Computed values

Calculations on PdS2O5 (space group C2/c) (+1.2% biaxial strain in the (010) plane) with r²SCANh yield a calculated minimum direct band gap of 2.006 eV.
Calculations on Al₇P₆Sb (space group Cm) (under uniaxial strain of +1.5% in the [010] direction, other dimensions fixed) with DSH yield a calculated minimum direct band gap of 1.485 eV.
Calculations on Al₆As₅Sb (space group P3m1) with DFT-PBEsol yield a calculated minimum direct band gap of 0.752 eV.
Calculations on Rh2O3(II)-type Ga₂O₃ with DFT (r2SCAN) yield a calculated minimum direct band gap of 3.320 eV. When Ga2O3 (β, C2/m) is measured, the smallest direct gap is 4.9 eV (ARPES).
Calculations on C₂₈H₁₆N₂ (space group C2/c) (under 1.5 GPa) with HSE06+D3(BJ) yield a calculated minimum direct band gap of 2.169 eV.
With mBJ, we obtain for RbKC2O2 (space group Cmcm) (-3% uniaxial strain along [010]) a calculated minimum direct band gap of 4.641 eV.
Calculations on MgPb5Se2Te4 (space group P3m1) with DFT-PBEsol yield a calculated minimum direct band gap of 0.847 eV.
With DD-RSH-CAM, we obtain for lithium niobate-type MgTiO₃ (uniaxial [11̄00] strain of +0.75%) a calculated minimum direct band gap of 6.846 eV. In experiments on unstrained MgTiO3 (R-3), the band gap is 3.7 eV (298 K).
With DFT-PBEsol, we obtain for ZnS (space group P6₃mc) (under biaxial strain of +3% in the (0001) plane, other dimensions fixed) a calculated minimum direct band gap of 1.760 eV. Measurements on unstrained ZnS (sphalerite, F-43m) find a band gap of 3.6 eV.
Calculations on Y₂Si₂O₇ (space group Fd3̄m) (uniaxial [110] strain of +0.5%) with DFT-PBEsol yield a calculated minimum direct band gap of 5.020 eV.
With HSE06+D3(BJ), we obtain for Hf₄SnS₇Se₃ (space group P3m1) a calculated minimum direct band gap of 2.082 eV.
Calculations on C7H9NO2S (space group P1) (at 2 GPa) with DD-RSH-CAM yield a calculated minimum direct band gap of 6.783 eV.
Calculations on Cd2Pb4Se3S3 (space group P1) (on the lattice of Cd2Hg4Se3S3) with M06-SX yield a calculated minimum direct band gap of 2.015 eV.
Calculations on InAl5Sb6 (space group Pm) with HSE06@PBE yield a calculated minimum direct band gap of 1.735 eV.
With SOGGA, we obtain for Mg2Zn5O7 (space group Imm2) (Imm2 order with 48% unlike pairs) a calculated minimum direct band gap of 1.123 eV.
With QSGW, we obtain for PbPtO₃ (space group Cmcm) a calculated minimum direct band gap of 2.345 eV.
Calculations on C3H12AlN (space group R3m) (at 3 GPa) with evGW@r²SCAN yield a calculated minimum direct band gap of 9.474 eV.
Calculations on BiTlF₆ (space group Fm3̄m) (uniaxial [001] strain of -2.4%) with hybrid DFT (HSE06) yield a calculated minimum direct band gap of 4.361 eV, a hole effective mass m_h* harmonically averaged over directions of 0.653 m_0, a strain energy of 8.142 meV/atom and a uniaxial stress σ (positive in tension) of -4.886 GPa.
With WC, we obtain for rock salt RbF (uniaxial [110] strain of +1%) a calculated minimum direct band gap of 5.789 eV. In experiments on unstrained RbF (Fm-3m), the band gap is 10.0 eV (approximate value).
Calculations on Cd₄SnSTe₂Se₂ (space group C2/m) (with the lattice vectors of Pb₄SnSTe₂Se₂) with DFT (r2SCAN) yield a calculated minimum direct band gap of 1.191 eV.
With revPBE0, we obtain for K₂LiGaF₆ (space group Fm3̄m) (under 5 GPa) a calculated minimum direct band gap of 10.19 eV.
Calculations on CuNbO₃ (space group P2₁/c) (under biaxial strain of +2% in the (001) plane, other dimensions fixed) with evGW@r²SCAN yield a calculated minimum direct band gap of 1.861 eV and a 50th-percentile optical transition energy of 5.749 eV. Measurements on unstrained CuNbO3 (C2/m) find a smallest direct gap of 2.09 eV (powder, diffuse reflectance).
Calculations on NaGeP (space group R3m) with hybrid DFT (HSE06) yield a calculated minimum direct band gap of 2.169 eV and a hole effective mass m_h* harmonically averaged over directions of 0.424 m_0.
Calculations on RbLiCdSe2 (space group I-4m2) with PBEsol+SOC yield a calculated minimum direct band gap of 1.378 eV.